DFT results

Calculations on AlAsGa<sub>2</sub>P<sub>2</sub> [I-4m2] with hybrid DFT (HSE06) yield a computed energy band gap of 2.1 eV. With PBEsol+DMFT, we obtain for CoGeHf [P4/nmm] a computed energy band gap of 0.0 eV. Calculations on NbWAl [Imma] with N12 yield a computed energy band gap of 0.0 eV. Calculations on In<sub>2</sub>N<sub>4</sub>SiZn [Pm] with SCAN+rVV10 yield a computed energy band gap of 0.6 eV. With hybrid DFT (HSE06), we obtain for CuInY [P6<sub>3</sub>/mmc] a computed energy band gap of 0.0 eV. Calculations on Au<sub>2</sub>CaIn [I4/mmm] with r2SCAN+D3(BJ)-ATM yield a computed energy band gap of 0.0 eV. With hybrid DFT (HSE06), we obtain for Pd<sub>2</sub>Ti<sub>3</sub> [I4/mmm] a computed energy band gap of 0.0 eV. Calculations on AlMo<sub>6</sub>Ru [Pm-3] with DFT (r2SCAN) yield a computed energy band gap of 0.0 eV. With GW (G₀W₀@HSE06), we obtain for Al<sub>2</sub>As<sub>2</sub>Ga<sub>2</sub>SeSn [C2] a computed energy band gap of 1.6 eV. Calculations on NiRe<sub>2</sub>Sn<sub>3</sub> [Cmmm] with revTPSS yield a computed energy band gap of 0.0 eV. Calculations on full-Heusler LuPd<sub>2</sub>Sn ([001], [110] shear strain component = +2.25%) with DFT (PBEsol) yield a computed energy band gap of 0.0 eV. Experiment gives unstrained LuPd2Sn (BiF3 type, Fm-3m) a band gap of 0 eV (a metal, no gap). Calculations on AuH<sub>2</sub>I<sub>4</sub>Rb [I222] with HISS yield a computed energy band gap of 3.6 eV. With hybrid DFT (HSE06), we obtain for LaSeTeY [R3m] a computed energy band gap of 0.0 eV. Calculations on NaInPbO4 [I-4] with hybrid DFT (HSE06) yield a computed energy band gap of 2.5 eV. Calculations on LiScPb2O6 [R3] (-0.8% uniaxial strain along [11-20]) with DD-RSH-CAM+SOC yield a computed energy band gap of 2.9 eV. With hybrid DFT (HSE06), we obtain for BaMgO<sub>6</sub>SrW [F-43m] (pressurized to 2.5 GPa) a computed energy band gap of 4.4 eV. With hybrid DFT (HSE06), we obtain for C<sub>2</sub>NV<sub>3</sub> [Immm] a computed energy band gap of 0.0 eV. Calculations on MgScNS [P4/mmm] with r2SCAN+D3(BJ)-ATM yield a computed energy band gap of 0.9 eV. With hybrid DFT (HSE06), we obtain for B19 MoRh (uniaxially strained by -1.2% along [010]) a computed energy band gap of 0.0 eV. When unstrained MoRh (phase not stated) is measured, the band gap is 0 eV (a metal, no gap). With AM05, we obtain for orthorhombic OsB2 [Pmmn] (-2% biaxial strain in the (001) plane) a computed energy band gap of 0.0 eV. Experiment gives unstrained OsB2 (orthorhombic, Pmmn) a band gap of 0 eV (metallic, no gap). Calculations on AlB<sub>2</sub>P<sub>3</sub> [P3m1] (uniaxially strained by +0.75% along [0001]) with LDA (VWN) yield a computed energy band gap of 0.0 eV. Calculations on KLiSe [P4/nmm] (pressurized to 1.5 GPa) with PBE0@PBE yield a computed energy band gap of 4.6 eV. With hybrid DFT (HSE06), we obtain for Cu<sub>2</sub>GeS<sub>2</sub>Se<sub>2</sub>Sr [C2] a computed energy band gap of 2.0 eV. Calculations on Al<sub>2</sub>GaPSb<sub>2</sub> [Imm2] with DFT (LDA) yield a computed energy band gap of 0.4 eV.